{"compound": "olivine Co₂SiO₄", "method": "r2SCAN", "heat of formation [eV/atom]": -1.92, "lab value": "formation enthalpy = -336.2 kcal/mol (298 K)"}
{"compound": "Nd₁₀OSe₁₄", "space_group": "#142", "method": "r2SCAN", "heat of formation [eV/atom]": -2.30}
{"compound": "K₂PdSe₁₀ (potassium palladium selenide)", "space_group": "#55", "method": "vdW-DF-cx", "heat of formation [eV/atom]": -0.37}
{"compound": "ThCr2Si2-type Pd₂BaAs₂", "space_group": "#139", "method": "BLYP", "heat of formation [eV/atom]": -0.70}
{"compound": "spinel Cr₂FeS₄", "space_group": "#227", "method": "MS2", "heat of formation [eV/atom]": -0.85, "lab value": "formation enthalpy = -488.4 kJ/mol (powder, 298.15 K, solid-state galvanic cell EMF)"}
{"compound": "CdSiP₂", "space_group": "#122", "method": "PBEsol", "heat of formation [eV/atom]": -0.21, "lab value": "formation enthalpy = -108.8 kJ/mol"}
{"compound": "Rb₄GeP₄Se₁₂", "space_group": "#29", "method": "r2SCAN", "heat of formation [eV/atom]": -0.67}
{"compound": "orthopyroxene MnGeO₃", "method": "r2SCAN+D4", "heat of formation [eV/atom]": -1.94}
{"compound": "AgNbO₃ (silver niobium oxide)", "space_group": "#57", "method": "RPBE", "heat of formation [eV/atom]": -1.71}
{"compound": "Y₅Pb₃ intermetallic", "space_group": "#193", "method": "BLYP", "heat of formation [eV/atom]": -0.57, "lab value": "formation enthalpy = -519 kJ/mol (give or take 0.037, by direct synthesis calorimetry)"}
{"compound": "AuCl₃ (gold chloride)", "space_group": "#14", "method": "r2SCAN-L", "heat of formation [eV/atom]": -0.41, "lab value": "formation enthalpy = -0.3068 eV/atom (298 K)"}
{"compound": "MgGa₂S₄ (magnesium gallium sulfide)", "space_group": "#15", "method": "LDA", "heat of formation [eV/atom]": -0.95}